DFT results

In experiments on Ta2Ni (I4/mcm), the volume is 15.55 Å³/atom (diffraction). Ta$_{2}$Ni (I4/mmm) was studied in MS0, where its atomic volume equals 15.1 Å³/atom.

ScZn$_{3}$AlO$_{6}$ (R3m) ((11$\bar{2}$0) in-plane biaxial strain of -1.5%) was studied in GGA-PBEsol, where its atomic volume equals 11.0 Å³/atom.